Computed values

According to MS-PBEl, Sn2HfSe5S (space group Cm) has a calculated band gap of 0.45 eV. At the HSE06 level, cubic CoV (space group Pm-3m, no. 221) shows a calculated band gap of 0.00 eV. At the PBEsol level, rhombohedral Mg4Zn3Se5Te2 (space group R3m, no. 160) shows a calculated band gap of 0.00 eV. At the GW (G0W0 from HSE06) level, orthorhombic ordered Hf0.75Zr0.25O2 (space group Amm2, no. 38) (+3% equibiaxial strain in (001)) shows a calculated band gap of 5.96 eV. According to HSE06, Ti3MoGa2 (space group Cmmm) has a calculated band gap of 0.00 eV. At the PBEsol+SOC level, cubic VPt7 (space group Fm-3m, no. 225) (P = 8 GPa) shows a calculated band gap of 0.00 eV. At the HSE06 level, rhombohedral W2Ru5 (space group R-3m, no. 166) (+2.4% equibiaxial strain in (0001)) shows a calculated band gap of 0.00 eV. At the PBEsol level, rhombohedral Cd3Sn2S2Te3 (space group R3m, no. 160) (fixed Mg3Sn2S2Te3 cell) shows a calculated band gap of 0.00 eV. Experimentally, Zr3Au (Pm-3n) has a band gap of 0 eV (a metal, no gap). According to MN12-SX, tetragonal Zr3Au (space group P4/mmm, no. 123) has a calculated band gap of 0.00 eV. According to HSE06@PBE, monoclinic ordered Pb2Bi2Se2.5Te2.5 (space group Pm, no. 6) (+1.6% equibiaxial strain in (001)) has a calculated band gap of 0.94 eV. According to TM, rhombohedral SrSnZr2O6 (space group R3, no. 146) (P = 4 GPa) has a calculated band gap of 2.68 eV. According to BEEF-vdW, monoclinic RuIrCo4 (space group C2/m, no. 12) has a calculated band gap of 0.00 eV. Measurements on unstrained ZnS (4H, P63mc) find a band gap of 3.85 eV. At the GW (G0W0 from r²SCAN) level, 4H-ZnS (+0.5% equibiaxial strain in (11-20)) shows a calculated band gap of 3.47 eV. At the r²SCAN+rVV10 level, monoclinic Pb6SSeTe4 (space group Cm, no. 8) ((100) biaxial strain, ε_∥ = -3%, ε_⊥ = 0) shows a calculated band gap of 0.49 eV. At the MN12-SX level, rhombohedral ordered Cs0.5Na0.5O4Br0.5Cl0.5 (space group R3m, no. 160) shows a calculated band gap of 6.07 eV. At the HSE06 level, tetragonal ordered GaAs0.4Sb0.6 (space group I-4m2, no. 119) shows a calculated band gap of 0.75 eV.